DFT results

With vdW-DF-cx, we obtain for ordered Cs₂AgAs₀.₅P₀.₅ [Amm2, No. 38] a calculated band gap of 1.0 eV.
Calculations on YLuCd2P2O2 [P2/m] (on the lattice of YLuZn2P2O2) with r²SCAN yield a calculated Eg (direct) of 1.081 eV.
With r²SCAN, we obtain for TaPd₅Zn₄ [P4/mmm, No. 123] a lattice parameter a of 2.859 Å, a lattice parameter c of 17.57 Å, a density ρ of 11.27 g/cc and an average nearest-neighbour interatomic distance of 2.659 Å.
When unstrained Cu2ZnGeSe4 (I-42m) is measured, the volume is 21.73 Å³/atom (diffraction). With GGA-PBEsol, we obtain for stannite-type Cu₂ZnGeSe₄ ((110) plane strained biaxially by +1.5%) a cell volume per atom of 22 Å³ per atom.
With r²SCAN, we obtain for InAl₄BAs₆ [Cm, No. 8] a cell volume per atom of 22 Å³ per atom.
With r²SCAN, we obtain for Ni₄Au₂CuAgPb₈ [C2/m, No. 12] (at 1 GPa) a lattice parameter a of 10.62 Å, a unit-cell edge length b of 8.569 Å, a lattice parameter c of 9.078 Å, a density ρ of 12.16 g/cc, an average nearest-neighbour interatomic distance of 2.657 Å and a minimum first-shell distance around Pb of 2.639 Å.
With M11, we obtain for ordered Cd₀.₈Zn₀.₂S₀.₂Te₀.₂Se₀.₆ [C2, No. 5] (+0.8% [010] uniaxial strain) a calculated Eg (direct) of 6.498 eV.
Calculations on C7H8Te [P21] with r2SCAN+D3(BJ) yield a calculated band gap of 2.9 eV.
Calculations on C₂₅H₂₃NO [C2, No. 5] with rVV10 yield an E_form of -0.1 eV/atom.
With MS-B86bl, we obtain for WCo3Si5 [I-4m2] (+0.8% biaxial strain in the (001) plane) a calculated band gap of 0.0 eV.
Calculations on AgCdSbS4 [I-4] with GGA-PBEsol yield a cell volume per atom of 26 Å³ per atom.
Calculations on Zr6Sn3N2 [C2/m] with MACE-MPA-0 (machine-learned potential) yield a bulk modulus B of 120 GPa.
Calculations on CuSn₂O₃ [P4mm, No. 99] with LDA (remark: doubtful: it includes the strain energy of another functional's geometry) yield an E_form of -1.3 eV/atom.
With r2SCAN+D3(BJ), we obtain for ordered Al₀.₅Ga₁.₅NAs [R3m, No. 160] a D(E) averaged from about 0.2 eV below to about 0.2 eV above EF of 0.107 states/eV per atom.
Calculations on Ga2SeS [P2/m] (-0.5% uniaxial strain along [010]) with HSE06 yield a calculated Eg (direct) of 2.597 eV.
As measured, TeO2 (P41212) has an optical gap of 3.69 eV (from a Tauc plot for an indirect gap, at room temperature, by diffuse reflectance, on a powder). Calculations on TeO₂ [Ima2, No. 46] with r2SCAN+D3(BJ) yield a calculated band gap of 3.1 eV.
Calculations on Li₃CoC₄ [Immm, No. 71] with r2SCAN+rVV10 yield a cell volume per atom of 10 Å³ per atom.
With HSE06+D3, we obtain for As2SO2 [P1] (P1 order with 67% unlike pairs) a calculated band gap of 4.0 eV.
Calculations on GeC [P3m1, No. 156] with GGA-PBEsol yield a cell volume per atom of 12 Å³ per atom.
With PET-OMat-S (machine-learned potential), we obtain for Fe₂CoPtNi₂ [P4mm, No. 99] an E_form of 0.0 eV/atom.
Calculations on ScO₂ [C2/m, No. 12] ((001) plane strained biaxially by -1.2%) with r2SCAN+D3(BJ) yield a cell volume per atom of 10 Å³ per atom.
When CsNiBr3 (P63/mmc) is measured, the volume is 29.66 Å³/atom (100 K, diffraction). Calculations on CsNiBr₃ [P6₃/mmc, No. 194] with MACE-MPA-0 (machine-learned potential) yield a cell volume per atom of 33 Å³ per atom.
With PBEsol+DMFT, we obtain for HfTiGe [P4/nmm, No. 129] ((110) plane strained biaxially by +3%) a max. long-lived d moment (PM state) of 0.263 Bohr magnetons, a largest instantaneous d-shell moment m_inst of 1.661 Bohr magnetons and a mass enhancement m*/m of 1.216.
With TM, we obtain for CdSnAs₂ [Ama2, No. 40] ((001) plane strained biaxially by +1.5%) a D(E) averaged from about 0.4 eV below to about 0.4 eV above EF of 0.131 states/eV per atom.
Calculations on Ba2SnOS3 [Immm] with HSE06 yield a calculated Eg (direct) of 1.628 eV.
With r²SCAN, we obtain for InGa₅Te₃Se₃ [Cm, No. 8] ((001) in-plane biaxial strain of +1%, no out-of-plane cell relaxation) a calculated Eg (direct) of 1.347 eV.
With GGA-PBEsol, we obtain for ZrCrGe [I4/mmm, No. 139] (remark: not the ground state; doubtful) an E_form of -0.5 eV/atom.
With r2SCAN+D3(BJ), we obtain for C₃H₃N₇S₃ [P-1, No. 2] (remark: doubtful) an effective mass of electrons of 1.46 m0.
With GGA-PBEsol, we obtain for ordered In₀.₇₅Ga₀.₂₅As [I4/mmm, No. 139] a cell volume per atom of 22 Å³ per atom.
Calculations on Ti₃CoPt₂Si₃ [P3m1, No. 156] with GGA-PBEsol yield a D(E) averaged from about 0.2 eV below to about 0.2 eV above EF of 0.543 states/eV per atom.
With LDA, we obtain for Li₃AsSe₄ [P-43m, No. 215] an E_form of -0.6 eV/atom.
Calculations on As4Te3 [R-3m] with SevenNet-l3i5 (machine-learned potential) yield a C44 of 10.92 GPa, a Poisson's ratio (Voigt–Reuss–Hill average) of 0.306, a longitudinal wave velocity of the polycrystalline aggregate of 2.519 km s⁻¹, a transverse sound velocity vt of the polycrystalline aggregate of 1.331 km s⁻¹ and an elastic-constant Debye temperature TD of 146.3 K.